DFT results

tetragonal Ga$_{4}$P$_{3}$As (P-4m2) by r2SCAN+D3(BJ) -> volume 20.8 Å³ per atom
SiO2 (C2221), +2% biaxial strain in the (001) plane by BKS (force field) -> volume 15.5 Å³ per atom [lab value: unstrained SiO2 (C2221): volume 15.08 Å³/atom (diffraction)]
monoclinic SnSi$_{2}$O$_{6}$ (C2), at 1.5 GPa by GGA-PBE -> volume 14.1 Å³ per atom
rhombohedral SnZrPb$_{2}$O$_{6}$ (R3m), +0.8% biaxial strain in the (0001) plane by MACE-MPA-0 (machine-learned potential) -> volume 15.0 Å³ per atom
gamma-triphosphorus pentanitride, -3.6% biaxial strain in the (001) plane by LDA -> volume 8.6 Å³ per atom [lab value: unstrained P3N5 (Imm2): volume 9.25 Å³/atom (diffraction)]
chalcopyrite copper gallium diselenide, +1% uniaxial strain along [110] by revPBE+D3(BJ) -> volume 21.6 Å³ per atom [lab value: unstrained CuGaSe2 (I-42d): volume 21.76 Å³/atom (293 K, diffraction)]
monoclinic Fe$_{3}$RuN (C2) by GGA-PBE -> volume 11.4 Å³ per atom
orthorhombic PtTiSi$_{2}$ (Pmn2$_{1}$), -1.5% biaxial strain in the (001) plane by GGA-PBE -> volume 14.4 Å³ per atom
trigonal In$_{2}$BAs$_{3}$ (P3m1), +1% uniaxial strain along [0001] by GGA-PBEsol -> volume 23.2 Å³ per atom
hexagonal ScB$_{2}$N$_{3}$ (P6$_{3}$/mcm) by LDA -> volume 13.3 Å³ per atom
rhombohedral Nb$_{2}$Zr$_{2}$HfO$_{10}$ (R-3m), +1% biaxial strain in the (0001) plane by GGA-PBE -> volume 10.9 Å³ per atom
trigonal SnSi$_{2}$Ge$_{3}$ (P3m1) by GGA-PBEsol -> volume 23.7 Å³ per atom
orthorhombic WGe (Pmma) by SevenNet-l3i5 (machine-learned potential) -> volume 15.3 Å³ per atom
monoclinic GaInN$_{2}$ (Cm), +1.2% biaxial strain in the (010) plane by GFN1-xTB (tight binding) -> volume 15.1 Å³ per atom
orthorhombic TaSr$_{2}$ScO$_{6}$ (Pmm2) by GGA-PBE -> volume 13.6 Å³ per atom
monoclinic GeSi$_{2}$N$_{4}$ (Pm), at 5 GPa by PET-OMat-S (machine-learned potential) -> volume 11.0 Å³ per atom